Simulation summary

With PET-MAD-S 1.6 (machine-learned potential), we obtain for B2GaP3 (No. 44) an elastic Debye temperature of 720.6 K.
With HISS, we obtain for In7P5Sb2 (No. 160) a calculated smallest direct gap of 0.388 eV and a hole mass (harmonic mean over directions) of 0.160 m_e.
With CHGNet 0.3.0 (machine-learned potential), we obtain for zinc-blende BP (F-43m) (+2% uniaxial strain along [110], other dimensions held) an energy relative to the unstrained cell of 1.765 meV/atom and a uniaxial stress, positive in tension of 1.964 GPa.
With r²SCAN, we obtain for AgCs2Se4Ta (No. 70) (+1% uniaxial strain parallel to [010]) a lowest optical phonon at the zone centre (negative if imaginary) of 13.38 cm⁻¹.
With TM, we obtain for Ac4AsBr2H4P (No. 12) a formation energy of -1.4 eV/atom.
As measured, unstrained FeSi (phase not stated) has a saturation moment per atom of 0.1 μB (5 K, disordered alloy, per Fe atom, magnetisation measurements). With r2SCAN+rVV10, we obtain for FeSi (No. 191) (constrained to the FeGe lattice) a magnetic moment of 1.0 μB/atom.
Calculations on CaLi2OSe (No. 123) with HSE yield a calculated smallest direct gap of 3.869 eV.
With evGW0@PBEsol, we obtain for PRb3Se4 (No. 217) a calculated band gap of 3.7 eV.
Calculations on As2Sc3Se (No. 71) with MACE-MPA-0 (machine-learned potential) yield a volume of 21 Å³/atom.
With r²SCAN, we obtain for wurtzite InSb (P63mc) (+3.6% shear strain between [1-100] and [0001]) an energy relative to the unstrained cell of 2.474 meV/atom and a shear stress of 0.633 GPa.
Calculations on Br2GaI (No. 2) (at 2 GPa) with rVV10 yield a volume of 31 Å³/atom.
With r²SCAN, we obtain for As2BaNa4 (No. 166) a hole mass (harmonic mean over directions) of 0.696 m_e.
Calculations on H6O2ICl (R3m) with HSE06+BSE yield a binding energy of the lowest direct exciton of 0.753 eV, an energy of the lowest bright exciton of 4.901 eV and a refractive index at 589 nm with excitons of 1.799.
With r²SCAN, we obtain for Cd2Cl8PdRb2 (No. 12) a formation energy of -1.5 eV/atom.
With WC, we obtain for Pb4SSe3 (No. 47) a calculated smallest direct gap of 0.223 eV.
With GGA-PBEsol, we obtain for HfSe2 (No. 61) (remark: without LO-TO splitting) a highest zone-center phonon of 241 cm-1.
Calculations on L10 CoPt (No. 123) (-2% uniaxial strain parallel to [001]) with GGA-PBEsol (remark: without LO-TO splitting) yield a highest zone-center phonon of 231 cm-1.
Experiment gives AlCuO2 (delafossite, R-3m) a highest zone-centre phonon of 767 cm⁻¹ (powder, Raman spectroscopy). Calculations on beta-AlCuO2 with GGA-PBEsol (remark: without LO-TO splitting) yield a highest zone-center phonon of 798 cm-1.
Calculations on Au4BiGe4Sb3 (No. 156) with TPSS yield a density of states within about 0.4 eV of the Fermi level of 0.459 states/eV per atom.
With HSE, we obtain for Pd2CuIn (P4/mmm) a density of states within about 0.2 eV of the Fermi level of 0.215 states/eV per atom and a mean Fermi velocity of 7.686 10⁵ m/s.
Calculations on BaCu2MgSi2 (No. 164) with GGA-PBEsol yield a resistivity times mean free path, ρλ (in the basal plane) of 12.00 10⁻¹⁶ Ω m², a Poisson's ratio (Hill average) of 0.236, a longitudinal speed of sound in a polycrystal of 5.224 km/s, a transverse speed of sound in a polycrystal of 3.071 km/s and an elastic Debye temperature of 379.7 K.
Calculations on Eu4OSb2 (No. 139) with GGA-PBEsol (remark: doubtful) yield a density of states within about 0.2 eV of the Fermi level of 0.993 states/eV per atom.
Calculations on ScIr2Ga (Fm-3m) (+2% biaxial strain in the (110) plane) with r²SCAN (remark: without LO-TO splitting) yield a highest zone-center phonon of 289 cm-1.
Calculations on CdIn6Y3Zn2 (No. 12) (+2% uniaxial strain parallel to [010]) with r²SCAN yield a calculated band gap of 0.0 eV.